First-principles data

CsTl2NbSe4 (space group I-42m) | r2SCAN (remark: without LO-TO splitting) | highest optical phonon frequency at Γ: 314 cm-1
L12 TaCo₃ (space group Pm3̄m, #221), +0.8% equibiaxial strain in (111) | r2SCAN (remark: without LO-TO splitting) | highest optical phonon frequency at Γ: 275 cm-1
Au2CdSiS4 (space group Pmn21), on the lattice of Au2ZnSiS4 | PBEsol (remark: without LO-TO splitting) | highest optical phonon frequency at Γ: 523 cm-1
Rb₂AuLiSe₂ (space group C2/m, #12) | PET-OMAD-S (machine-learned potential) (remark: without LO-TO splitting) | highest optical phonon frequency at Γ: 534 cm-1
Cu₂CdPbS₂Se₂ (space group Fmm2, #42), at the lattice parameters of Cu₂CdVS₂Se₂ | PBEsol (remark: without LO-TO splitting) | highest optical phonon frequency at Γ: 354 cm-1
Li₄NI (space group R3̄m, #166) | PET-MAD-S 1.6 (machine-learned potential) (remark: without LO-TO splitting) | highest optical phonon frequency at Γ: 660 cm-1
LaYV₂O₈ (space group I4̄, #82), -1% equibiaxial strain in (100) | PBEsol (remark: without LO-TO splitting) | highest optical phonon frequency at Γ: 838 cm-1
rock salt barium oxide, -1% equibiaxial strain in (001) | r2SCAN (remark: doubtful: two programs disagree under PBEsol; without LO-TO splitting) | highest optical phonon frequency at Γ: 128 cm-1; vs observed: unstrained BaO (Fm-3m): highest zone-centre phonon = 146 cm⁻¹ (infrared TO mode)